{"compound": "SnGe₂O₆", "space_group": "C2, No. 5", "method": "rigid-ion Morse (force field)", "V/N [A^3/atom]": 18.1}
{"compound": "Pr₂Ni₂I", "space_group": "P6₃/mmc, No. 194", "method": "PET-OMat-S (machine-learned potential)", "V/N [A^3/atom]": 25.7}
{"compound": "SnSiGe2", "space_group": "R3m", "method": "SevenNet-0 (machine-learned potential)", "V/N [A^3/atom]": 25.5}
{"compound": "rock-salt TiC", "space_group": "Fm-3m", "method": "DFT (PBE)", "V/N [A^3/atom]": 10.2, "experimental value": "volume 10.13 Å³/atom (diffraction)"}
{"compound": "PbB₂C₂", "space_group": "I4/mcm, No. 140", "method": "DFT (PBE)", "V/N [A^3/atom]": 12.5}
{"compound": "gamma-MoC", "space_group": "P6̄m2, No. 187", "method": "optB86b-vdW", "V/N [A^3/atom]": 10.3}
{"compound": "TaN", "space_group": "P6₃/mmc, No. 194", "method": "MACE-MPA-0 (machine-learned potential)", "V/N [A^3/atom]": 10.8, "experimental value": "volume 9.89 Å³/atom (diffraction)"}
{"compound": "Sn₄Se₇S", "space_group": "R3m, No. 160", "method": "DFT (PBE)", "V/N [A^3/atom]": 27.7}